vdW-DF-C09 gives TaAs2 (I4/mmm) (constrained to the WAs2 lattice) a N(E) within ~0.2 eV of EF of 0.720 states/eV per atom. SCAN gives GeNbO4 (R-3m) (remark: doubtful: it includes the strain energy of another functional's geometry) a ΔHf of -1.89 eV per atom. PET-MAD-S 1.6 (machine-learned potential) gives Sn3SSe2 (Immm) a ΔHf of -0.42 eV per atom. r2SCAN gives K2SnBrClI4 (I4mm) a conduction-band effective mass of 0.29 m_e. PBEsol gives Sn2HfSr3O9 (P4/mmm) a conduction-band effective mass of 0.27 m_e. rev-vdW-DF2 gives BN (P-6m2) (started as P-6m2) a shear modulus (VRH average) of 96.32 GPa, a Hill Young's modulus EH of 235.1 GPa, an elastic stiffness coefficient c11 of 889.1 GPa, an elastic stiffness coefficient c12 of 201.2 GPa and an elastic stiffness coefficient c13 of -0.58 GPa. In the lab, BN (cubic, F-43m) shows a shear modulus of 409 GPa (isotropic average). In the lab, BN (phase not stated) shows a Young's modulus of 82.7 GPa (ceramic, 294 K, 0 to 5% porosity). PBE predicts that SnPb (P4/mmm) (remark: doubtful) has a N(E) within ~0.2 eV of EF of 0.606 states/eV per atom and a ⟨vF⟩ of 11.83 10⁵ m/s. PBE+D4 gives Ga2In2SSe3 (P3m1) (+4.5% (0001) biaxial strain, out-of-plane dimension fixed) (remark: doubtful: the gap is so narrow that the bands may be crossed or inverted) a theoretical minimum direct energy gap of 0.099 eV. Stillinger-Weber (force field) gives ordered CdSe0.25Te0.75 (Cm) ((100) in-plane biaxial strain of +2.4%) an E(ε) − E(0) of 9.832 meV atom⁻¹ and an average in-plane stress (σxx + σyy)/2 (tensile > 0) of 1.984 GPa. HSE06@PBE gives hexagonal GaInO3 ((11-20) in-plane biaxial strain of -3%) a theoretical minimum direct energy gap of 3.846 eV. Experimentally, unstrained GaInO3 (β-Ga2O3 type, C2/m) has a band gap of 3.3 eV (approximate). PBEsol predicts that CrMoO6 (Amm2) ((001) in-plane biaxial strain of +1.2%) has a volume of 13.9 A^3/atom. AM05 predicts that CuAlTi2 (P4mm) has a theoretical energy gap of 0.00 eV. r2SCAN+D3(BJ) gives AlGa4InP6 (R3) ((0001) in-plane biaxial strain of +1%) an εs of 11.2. PBEsol gives Ga2In2P3As (Pmm2) a volume of 23.3 A^3/atom. PBEsol+U gives ZrVN2Cl (F222) a largest on-site spin moment of 1.932 μB. r2SCAN gives PtVS4 (P2/m) a N(E) within ~0.2 eV of EF of 0.430 states/eV per atom, a DOS spin polarization near EF of 64.55 % and a largest on-site spin moment of 1.325 μB. r2SCAN gives SnRuSr2O6 (I4/m) (at 5 GPa) a largest on-site spin moment of 1.136 μB. PBEsol predicts that GaScCdC2 (P-4m2) (remark: without LO-TO splitting) has a highest phonon wavenumber at q = 0 (without LO–TO splitting) of 465 cm^-1. PBE gives wurtzite ZnSe (P63mc) a theoretical minimum direct energy gap of 1.212 eV. In the lab, it shows a band gap of 2.83 eV (wurtzite, 300 K, direct). PBEsol predicts that Pb3Eu (Pm-3m) (remark: not the ground state; doubtful) has a N(E) within ~0.2 eV of EF of 0.532 states/eV per atom, a ⟨vF⟩ of 3.265 10⁵ m/s and a DOS spin polarization near EF of 29.34 %. PBEsol gives PbBi2RuO6 (Pmm2) (at 4 GPa) a N(E) within ~0.2 eV of EF of 0.312 states/eV per atom. rev-vdW-DF2 predicts that SnSiTe2F2 (Pmn21) has a volume of 26.8 A^3/atom. WC predicts that ordered Si0.5Sn0.5 (P63mc) (at 8 GPa) has a theoretical minimum direct energy gap of 0.580 eV. PBE predicts that Co4GeBi (P-6m2) (remark: doubtful) has a N(E) within ~0.2 eV of EF of 1.325 states/eV per atom. PBEsol gives AlGa5N6 (Cm) a ΔHf of -0.77 eV per atom. MACE-MPA-0 (machine-learned potential) predicts that TiHfSn2O6 (Pmm2) has a volume of 14.2 A^3/atom. r2SCAN gives Ag2PbSi (P63/mmc) a N(E) within ~0.2 eV of EF of 0.316 states/eV per atom. EAM (force field) gives CuAl2 (P-3m1) (+2% (0001) biaxial strain, out-of-plane dimension fixed) (remark: without LO-TO splitting) a highest phonon wavenumber at q = 0 (without LO–TO splitting) of 322 cm^-1. PET-OMat-S (machine-learned potential) predicts that Tl2CaSi2 (P4mm) has a ΔHf of 0.27 eV per atom. PBEsol predicts that Li3Ag2F5 (I4/mmm) (at 6 GPa) has a volume of 9.7 A^3/atom. MACE-MPA-0 (machine-learned potential) gives MnBaS3 (P63/mmc) a min. optical phonon freq. at Γ (imag. as negative) of 45.09 cm^-1. rev-vdW-DF2 gives graphite (C) (P63/mmc) ((0001) in-plane biaxial strain of +1%) (remark: without LO-TO splitting) a highest phonon wavenumber at q = 0 (without LO–TO splitting) of 1509 cm^-1. Measurements on unstrained C (P63/mmc) find a highest zone-centre phonon of 1338 cm⁻¹ (polycrystal, UV Raman).